ordered K0.5Na0.5AgSe (space group P-3m1)
functional: hybrid DFT (HSE06)
calculated Eg: 0.9 eV

Ti4Hf2CN3 (space group C2)
functional: DFT (r2SCAN)
calculated Eg: 0.0 eV

Cd2Ti (space group P6/mmm)
functional: hybrid DFT (HSE06)
formation energy from the elements: 0.1 eV per atom

Cs3RbPd2Te4 (space group C2), at 1 GPa
functional: DFT (PBEsol)
remark: doubtful
⟨ε∞⟩: 7.690
mean long-wavelength refractive index: 2.773

ordered Ga0.25Al0.75P0.75Sb0.25 (space group R3m)
functional: DFT (r2SCAN)
effective mass of electrons: 0.24 m_0

Ni3Nb2Mg (space group P4/mmm), -0.8% (001) biaxial strain
functional: DFT (PBEsol)
lowest zone-center optical phonon frequency (negative if imaginary): 97.16 cm-1

fluorite-type Al2Pt, -2.4% strain applied along the [111] axis
functional: rVV10+SOC
remark: without LO-TO splitting
highest optical phonon frequency at Γ: 280 cm-1

TaAgZn2 (space group P4mm), on the lattice of TaCuZn2
functional: vdW-DF2
density of states within about 0.2 eV of the Fermi energy: 0.337 states/eV per atom
Fermi-surface average of vF: 6.642 10⁵ m/s

CuNi2Y2 (space group Immm)
functional: DFT (r2SCAN)
formation energy from the elements: -0.4 eV per atom

ordered In0.5Al0.25Ga0.25P0.75As0.25 (space group Cm), -0.5% (010) biaxial strain
functional: DD-r2SCANH
calculated smallest direct gap: 1.996 eV

Na2PbGeCl6 (space group R3)
functional: MACE-MPA-0 (machine-learned potential)
lowest zone-center optical phonon frequency (negative if imaginary): 53.00 cm-1

GaAl2As2Sb (space group Imm2), +3.6% biaxial strain in the (010) plane
functional: BEEF-vdW
E_strained − E_unstrained: 24.71 meV per atom
mean biaxial stress (tension positive): 4.078 GPa

Ba3GeS4O (space group R3m)
functional: DFT (r2SCAN)
calculated Eg: 3.0 eV
measured: Ba3GeS4O (orthorhombic antiperovskite-type, Pca21): band gap 3.63 eV (powder, diffuse reflectance spectroscopy)

Ni2RuW (space group P4/mmm)
functional: PBEsol+DMFT
largest screened d-shell local moment in the paramagnetic phase: 0.067 μ_B
maximum equal-time d-shell moment: 1.498 μ_B
quasiparticle mass enhancement: 1.199

ordered Mg0.5Cd0.5PtO3 (space group R3)
functional: MACE-MPA-0+D3(BJ) (machine-learned potential)
formation energy from the elements: -1.2 eV per atom

ScMgSe2 (space group R-3m)
functional: DFT (LDA)
mean atomic volume: 19 Å^3/atom

ordered K0.5Na0.5InI2 (space group P2/m)
functional: PBEsol+SOC
calculated Eg: 2.1 eV

ordered Ge0.25Sn0.625Si0.125 (space group Cmm2), -1.5% (001) biaxial strain
functional: MS2
density of states within about 0.2 eV of the Fermi energy: 0.074 states/eV per atom

Al5P2AsN2 (space group I-4m2), at p = 1.5 GPa
functional: r2SCAN+D4
lowest zone-center optical phonon frequency (negative if imaginary): 84.25 cm-1
⟨ε∞⟩: 7.098
mean long-wavelength refractive index: 2.664
birefringence Δn (ne − no): 0.095

Mo3AsP2 (space group P-6m2), lattice parameters set to Ta3AsP2 values
functional: DFT (r2SCAN)
c-axis resistivity–mean free path product: 10.23 10⁻¹⁶ Ω m²

OsNbP (space group F-43m)
functional: hybrid DFT (HSE06)
mean atomic volume: 17 Å^3/atom

ordered Hf0.5Ti0.5PdW (space group Imm2), +2.25% [010] uniaxial strain, lateral dimensions fixed
functional: PET-OMat-S (machine-learned potential)
remark: without LO-TO splitting
highest optical phonon frequency at Γ: 264 cm-1

YVO4 (space group I41/amd)
functional: DD-r2SCANH
calculated smallest direct gap: 5.338 eV
measured: band gap 3.7 eV (host lattice of activated phosphor)

LuTeCl (space group P4/nmm)
functional: hybrid DFT (HSE06)
mean atomic volume: 24 Å^3/atom